First-principles data

matlockite (ClFPb) (under 4 GPa) was studied in GGA-PBE, where its reciprocal of the direction-averaged inverse hole effective mass equals 0.867 mₑ. Within AM05, B1 SbY is found to have a bulk elastic modulus of 68 GPa. In the lab, SbY (Fm-3m) shows a bulk modulus of 66 GPa (NaCl type). Ni<sub>2</sub>PtSi<sub>4</sub>Ti (#6) (-0.75% [001] uniaxial strain) was studied in GGA-PBEsol, where its longest Ni–X distance (X = first-shell neighbor) equals 2.455 Å and its average transverse strain equals 0.359 %. ordered Sn<sub>0.25</sub>Si<sub>0.75</sub>O<sub>2</sub> (#65) was studied in GGA-PBE, where its computed minimum direct band gap equals 3.420 eV. Within PBE+U, Mn<sub>3</sub>Nb<sub>2</sub>O<sub>8</sub> (#15) is found to have a max. atomic spin moment m<sub>s</sub> of 4.570 μB. As<sub>2</sub>MgPt (#160) was studied in GGA-PBE, where its heat of formation equals -0.11 eV per atom. Within DFT-LDA, Al3V2As3 (R32) is found to have a total magnetic moment per atom of 0.29 μ_B/atom. alpha-PbO (P4/nmm) (-1.5% biaxial strain in the (001) plane) was studied in rev-vdW-DF2, where its strain energy E<sub>s</sub> equals 3.299 meV per atom and its avg. in-plane stress (+ = tension) equals -1.675 GPa. Within GGA-PBEsol, Al<sub>3</sub>BN<sub>6</sub>Sc<sub>2</sub> (#8) is found to have a heat of formation of -1.30 eV per atom. Within GGA-PBE, As<sub>4</sub>Ba<sub>2</sub>Fe<sub>2</sub>OTi<sub>2</sub> (#139) ((001) biaxial strain, ε = +2.4%) (remark: doubtful) is found to have a (001) out-of-plane strain of -2.493 %. Within GGA-PBEsol, FeLiS<sub>2</sub> (#12) (remark: doubtful) is found to have an electronic density of states near the Fermi level (within about 0.4 eV) of 0.724 states/eV per atom. Within rev-vdW-DF2, HfS<sub>4</sub>Sn (#156) is found to have a stiffness matrix element C13 of 10.09 GPa, a stiffness matrix element C33 of 33.55 GPa, a stiffness matrix element C44 of 7.79 GPa and a VRH Poisson's ratio of 0.244. ZrTi3Si8 (C222) was studied in GGA-PBEsol, where its longest Si–X distance (X = first-shell neighbor) equals 3.293 Å. 27R-CSi ((0001) biaxial strain, ε = -1.2%) was studied in GGA-PBEsol, where its average electron effective mass equals 0.39 mₑ. Measurements on unstrained CSi (alpha, wurtzite, P63mc) find an electron mass of 0.6 m_e (300 K). Within GGA-PBEsol, Cr<sub>6</sub>Ge<sub>5</sub>P (#155) is found to have an electronic density of states near the Fermi level (within about 0.4 eV) of 0.842 states/eV per atom. ordered W<sub>0.8</sub>Mo<sub>0.2</sub> (#69) ((100) biaxial strain, ε = -1%) was studied in EAM (force field), where its cell volume per atom equals 15.7 Å3/atom. C16 NiZr<sub>2</sub> (+1.6% biaxial strain in (001), no Poisson relaxation) was studied in WC, where its electronic density of states near the Fermi level (within about 0.2 eV) equals 1.173 states/eV per atom. Within GGA-PBEsol, Zn2SnGeO6 (C2/m) (-2% uniaxial strain along [001]) (remark: doubtful) is found to have a reciprocal of the direction-averaged inverse hole effective mass of 1.440 mₑ. BSc<sub>2</sub>Si<sub>2</sub> (#139) was studied in GGA-PBE (remark: without LO-TO splitting), where its highest phonon wavenumber at q = 0 (without LO–TO splitting) equals 916 1/cm. Within PBE+D3(BJ), In4Te2SeS (No. 156) (-1% (0001) biaxial strain) is found to have a (0001) out-of-plane strain of 0.731 %. O<sub>4</sub>TaV (#30) was studied in GGA-PBE (remark: doubtful: it includes the strain energy of another functional's geometry), where its heat of formation equals -2.73 eV per atom. Cs3CdBr5 (I4/mcm) was studied in GGA-PBEsol, where its cell volume per atom equals 39.4 Å3/atom. Measurements on it find a volume of 40.29 Å³/atom (diffraction). NbO<sub>8</sub>Ru<sub>2</sub>V (#6) was studied in PET-OMat-S (machine-learned potential), where its lowest Γ-point phonon frequency excluding acoustic modes (imaginary reported as negative) equals -95.31 1/cm. BaO<sub>9</sub>Sr<sub>2</sub>Ti<sub>3</sub> (#65) was studied in WC, where its heat of formation equals -3.48 eV per atom. CrCsLiO<sub>4</sub> (#216) (+3% biaxial strain in (111), no Poisson relaxation) was studied in PET-MAD-S 1.6 (machine-learned potential), where its strain energy E<sub>s</sub> equals 8.694 meV per atom and its avg. in-plane stress (+ = tension) equals 2.318 GPa. Al<sub>2</sub>CuNi (#123) was studied in GGA-PBEsol, where its bulk elastic modulus equals 153 GPa. Ge<sub>4</sub>NiPd<sub>2</sub>Pt (#6) was studied in GGA-PBE, where its cell volume per atom equals 16.0 Å3/atom. Within GGA-PBEsol, LiMg<sub>7</sub> (#187) is found to have a bulk elastic modulus of 35 GPa. Within SevenNet-l3i5 (machine-learned potential), Cr<sub>2</sub>MoSn<sub>6</sub> (#21) is found to have a cell volume per atom of 20.6 Å3/atom. NaNiO<sub>2</sub> (#194) was studied in GGA-PBEsol, where its density equals 4.058 g cm⁻³, its average distance from each atom to its closest neighbor equals 1.994 Å, its cell length a equals 2.962 Å and its mean distance between the sodium site and the 2 closest atoms equals 2.120 Å. In the lab, NaNiO2 (monoclinic low-temperature form, C2/m) shows a density of 4.72 g/cm³. Within DFT-LDA, Ag<sub>3</sub>Sn (#187) (under 2.5 GPa) is found to have a cell volume per atom of 17.7 Å3/atom. Experimentally, Ag3Sn (Pmmn) at ambient pressure has a volume of 18.49 Å³/atom (diffraction). A two-dimensional crystal of CIY (uniaxially strained by +2.25% along a shortest lattice vector) was studied in PET-OMat-S (machine-learned potential), where its strain energy E<sub>s</sub> equals 3.331 meV per atom and its σ<sub>2D</sub> (uniaxial, tensile positive) equals 1.972 N/m.